Computed values

Formula & Symmetry & Case & Functional & Remark & Result & experiment \\
\hline
tetragonal FeRhAg & P4/nmm, tetragonal & - & MACE-MPA-0 (machine-learned potential) & not the ground state & ΔH$_f$ 0.14 eV atom⁻¹ & - \\
triclinic CsRbAs$_2$O$_5$ & P1, triclinic & - & DFT (PBEsol) & - & crystallographic density D$_x$ 4.319 g/cm³; mean NN distance 2.017 Å; unit cell dimension a 5.136 Å; unit-cell parameter b 6.369 Å; unit-cell parameter c 6.384 Å; ⟨d$_{NN}$⟩ (As site, 5-fold coordination) 1.972 Å & - \\
C2MgN2Se2 & P21/c & - & DFT (LDA) & doubtful: it includes the strain energy of another functional's geometry & ΔH$_f$ 0.02 eV atom⁻¹ & - \\
orthorhombic AgSbS$_2$ & Pnma, orthorhombic & +0.5% biaxial strain in the (010) plane & hybrid DFT (HSE06) & - & calculated bandgap energy 1.96 eV & unstrained AgSbS2 (miargyrite, monoclinic, Cc): band gap 1.72 eV (powder, diffuse reflectance spectroscopy) \\
rutile VO2 & P42/mnm & +2.25% shear strain between [110] and [001] & PBEsol+SOC & - & net magnetic moment μ 0.33 μB/atom & - \\
orthorhombic CsTlCu$_2$Cl$_4$ & I222, orthorhombic & - & PET-MAD-S 1.6+D3(BJ) (machine-learned potential) & - & ΔH$_f$ -1.16 eV atom⁻¹ & - \\
cubic CuVO$_3$ & Im$\bar{3}$, cubic & -2% biaxial strain in the (001) plane & DFT (r2SCAN) & - & crystallographic density D$_x$ 5.901 g/cm³; mean NN distance 1.920 Å; shortest V–X distance (X in the first shell) 1.870 Å; longest V bond length in the first coordination shell 1.919 Å; strain perpendicular to the (001) plane 1.478 % & - \\
tetragonal Ti$_8$Ir$_3$Cu$_5$ & P4mm, tetragonal & on the lattice of Ti8Co3Cu5 & DFT (r2SCAN) & - & electronic density of states near the Fermi level (within about 0.4 eV) 0.767 states/eV per atom & - \\
cubic Cu2DyPb & Fm-3m & - & MACE-MPA-0 (machine-learned potential) & - & longitudinal wave velocity of the polycrystalline aggregate 3.054 km/s; polycrystalline transverse sound velocity 1.440 km/s; Debye temperature from elastic constants 179.2 K & - \\
Fe6GaGe & P4/mmm & - & GAM & - & volume per atom 12.5 Å³/atom & - \\
tetragonal SbSO & I4/mmm, tetragonal & - & DFT (r2SCAN) & - & ΔH$_f$ -0.71 eV atom⁻¹ & - \\
monoclinic CaMg$_5$Se$_6$ & C2/m, monoclinic & -0.8% biaxial strain in the (100) plane & hybrid DFT (HSE06) & - & calculated direct gap E$_g$,dir 3.450 eV; direction-averaged hole mass m$_h$ (harmonic mean) 0.388 m0; elastic strain energy 1.161 meV per atom; average in-plane stress (tensile positive) -1.092 GPa & - \\
monoclinic AlNbO$_4$ & - & +0.75% uniaxial strain along [010] & DD-PBE0 & - & calculated bandgap energy 6.03 eV & - \\
trigonal Sr$_2$In$_6$Si & P$\bar{3}$m1, trigonal & - & hybrid DFT (HSE06) & - & ΔH$_f$ -0.26 eV atom⁻¹ & - \\
tetragonal WFe$_6$Ir & P4/mmm, tetragonal & - & OFR2 & - & net magnetic moment μ 1.74 μB/atom & - \\
Ir2Sn2SeS & Pc & +2.4% biaxial strain in the (010) plane & SevenNet-0 (machine-learned potential) & - & elastic strain energy 8.917 meV per atom; average in-plane stress (tensile positive) 2.915 GPa & - \\
hexagonal HfZrCu$_2$Ga$_2$ & P$\bar{6}$m2, hexagonal & P-6m2 order with 50% unlike pairs & DFT (PBEsol) & - & calculated bandgap energy 0.00 eV & - \\
tetragonal SrPtGa$_2$Si & I4mm, tetragonal & at 5 GPa & DFT (r2SCAN) & - & dilatation ΔV/V -5.085 % & - \\
rhombohedral Mg$_2$Mn$_2$S$_3$Se & R3m, rhombohedral & - & PET-OMat-S (machine-learned potential) & not the ground state & lowest ω$_{opt}$(Γ) (< 0 if imaginary) 41.83 cm⁻¹ & - \\
Ag2PtF6 & P-3m1 & - & DFT (PBEsol) & - & crystallographic density D$_x$ 7.662 g/cm³; mean NN distance 2.083 Å; unit cell dimension a 5.650 Å; unit-cell parameter c 4.113 Å; ⟨d$_{NN}$⟩ (Ag site, 12-fold coordination) 2.708 Å & - \\
LiNbIrAl & P-42m & - & SCAN & - & electronic density of states near the Fermi level (within about 0.4 eV) 0.206 states/eV per atom & - \\
cubic TiTaNbCo & F$\bar{4}$3m, cubic & - & DFT (PBEsol) & - & Poisson's ratio (Voigt–Reuss–Hill average) 0.331; longitudinal wave velocity of the polycrystalline aggregate 5.190 km/s; polycrystalline transverse sound velocity 2.610 km/s; Debye temperature from elastic constants 353.7 K & - \\
tetragonal CuNb$_2$Sb$_3$ & P$\bar{4}$m2, tetragonal & - & HSE12+SOC & - & calculated bandgap energy 0.00 eV & - \\
tetragonal Ca$_2$VO$_4$ & I4/mmm, tetragonal & - & DFT (r2SCAN) & - & polycrystalline transverse sound velocity 4.742 km/s; Debye temperature from elastic constants 689.7 K & - \\
orthorhombic MgCu$_2$SiS$_4$ & Pmn2$_1$, orthorhombic & +1.5% biaxial strain in the (100) plane, other dimensions held & MACE-MPA-0+D3(BJ) (machine-learned potential) & - & elastic strain energy 4.254 meV per atom; average in-plane stress (tensile positive) 2.387 GPa & - \\
Sn3Ge & I-42d & - & hybrid DFT (HSE06) & - & calculated bandgap energy 0.00 eV & - \\
trigonal BaHfAs$_2$O$_8$ & P$\bar{3}$m1, trigonal & - & SCAN & - & direction-averaged hole mass m$_h$ (harmonic mean) 1.933 m0; median of the energy distribution of optical transitions 10.22 eV & - \\
orthorhombic Sn$_4$CSi$_3$ & Amm2, orthorhombic & -1% biaxial strain in the (001) plane & DFT (LDA) & - & electronic density of states near the Fermi level (within about 0.2 eV) 0.092 states/eV per atom & - \\
tetragonal NbMn$_3$Pd$_{12}$ & P4/mmm, tetragonal & - & DFT (r2SCAN) & - & calculated bandgap energy 0.00 eV & - \\
orthorhombic Nb$_4$Al & Fmmm, orthorhombic & - & DFT (r2SCAN) & - & longest Nb bond length in the first coordination shell 3.405 Å & - \\
Y2ZrCu6 & P6/mmm & - & MN15-L & - & electronic density of states near the Fermi level (within about 0.2 eV) 0.717 states/eV per atom & - \\
Ga2AlSb2P & Imm2 & - & revPBE0 & - & calculated direct gap E$_g$,dir 2.167 eV & - \\